Formula & Space group & System & experiment & Functional & Result \\
\hline
orthorhombic silicon diarsenide & - & - & formation enthalpy = -11.1 kJ/mol, or -0.03835 eV/atom (298 K, direct synthesis drop calorimetry) & r²SCAN+rVV10 & heat of formation -0.1 eV/atom \\
scandium disilicide & Cmcm & - & - & r2SCAN meta-GGA & bulk modulus B 93 GPa \\
tetradymite (Bi2Te2S) & R-3m & - & - & rev-vdW-DF2 & net spin moment 0.0 μ_B/atom \\
CO$_{4}$Ti$_{8}$(001) slab & P-4m2 & - & - & r2SCAN meta-GGA & γ$_{surf}$ 1.5 J/m^2 \\
CuTeSe & P213 & - & - & r²SCAN+rVV10 & crystallographic density D$_{x}$ 6.96 g/cm3; energy above the lowest-energy combination of other phases 50 meV/atom; cohesive energy of the solid 3.17 eV/atom; density of states at the Fermi energy 0.66 per eV per atom \\
scheelite-type lanthanum orthoarsenate(001) slab & - & - & - & band alignment (HSE06, as a correction to r²SCAN+rVV10) & HSE06 minimum band offset relative to rutile TiO$_{2}$ -0.07 eV; HSE06 hole injection barrier from rutile TiO$_{2}$ -0.07 eV; HSE06 electron injection barrier from rutile TiO$_{2}$ at the most stable facet 3.01 eV \\
wurtzite-stannite CZGS(010) slab & Pmn2$_{1}$ & - & - & r²SCAN+rVV10 & E$_{vac}$ − E$_{VBM}$ 5.1 eV \\
stannous tungstate & Pnna & start: r²SCAN & band gap = 1.7 eV (α, approximate) & GW (G₀W₀@r²SCAN) & theoretical E$_{g}$ 2.9 eV \\
Mo9Ni7P6 & P-1 & - & - & r2SCAN meta-GGA & theoretical E$_{g}$ 0.0 eV \\
Ag$_{2}$GeMgO$_{4}$ & Pc & - & - & HSE06 hybrid DFT & theoretical E$_{g}$ (direct) 2.32 eV \\
Cs2TeO4 & Pnma & - & - & HSE06 hybrid DFT & theoretical E$_{g}$ 4.9 eV \\
GaLaO$_{6}$Te & P-31c & - & - & evGW0 from r²SCAN & minimum vertical QP gap in eigenvalue-only self-consistent GW with fixed W (evGW0) 6.41 eV \\
Co$_{2}$Ga$_{3}$Ti$_{3}$ & P-62m & - & - & r2SCAN meta-GGA & net spin moment 0.0 μ_B/atom \\
Ag$_{2}$AlZn & Pmm2 & - & - & r2SCAN meta-GGA & shear modulus μ 26 GPa; modulus of elasticity 73 GPa \\
Ni$_{2}$O$_{9}$V$_{4}$ & P-3c1 & - & - & HSE06 hybrid DFT & theoretical E$_{g}$ 2.3 eV \\
La3Cu3Bi4 & I-43d & interstitial Ag & - & the study of a defect (r²SCAN+rVV10, against HSE06's band edges) & mid-gap defect formation energy in the most favourable chemical-potential limit 2.10 eV; midgap interstitial formation energy E$_{form}$ relative to the elemental phase 1.96 eV \\
Al$_{2}$PSb & I-42d & nitrogen at an interstitial site & - & r²SCAN, against HSE06's band edges & defect donor level below the conduction band edge 1.69 eV; defect acceptor level above the valence band edge 1.07 eV; depth of the deepest CTL from the closest band edge 0.74 eV \\
Ag$_{8}$S$_{8}$Sn$_{3}$Te$_{4}$V & Fmm2 & - & - & r²SCAN+rVV10 & theoretical E$_{g}$ 0.5 eV \\
Br$_{4}$O$_{3}$Rb$_{10}$ & I4/mmm & - & - & r²SCAN+rVV10 & heat of formation -1.5 eV/atom \\
E-phase NiSiTi(101) slab & - & - & - & the study of adsorption in BEEF-vdW (on RPBE's structures) & BEEF-vdW ensemble uncertainty in the H adsorption energy 0.06 eV; BEEF-vdW uncertainty in the adsorption energy of OH 0.23 eV; BEEF-vdW ensemble uncertainty in the adsorption energy difference between H and OH 0.20 eV \\
Ni$_{7}$O$_{8}$(100) slab & Fm-3m & - & - & r²SCAN+U+rVV10 & semilocal EA 4.48 eV; ionisation potential from a semi-local functional 5.88 eV \\
trivanadium pentoxide(310) slab & P2/c & - & - & r²SCAN+U & γ$_{surf}$ 1.3 J/m^2 \\
FeHf$_{16}$O$_{48}$Zn$_{15}$ & P1 & - & - & r2SCAN meta-GGA & bulk modulus B 199 GPa \\
Ca$_{48}$Ge$_{7}$MnO$_{64}$ & Fm-3m & - & - & r2SCAN meta-GGA & crystallographic density D$_{x}$ 3.51 g/cm3; energy above the lowest-energy combination of other phases 65 meV/atom; cohesive energy of the solid 5.56 eV/atom \\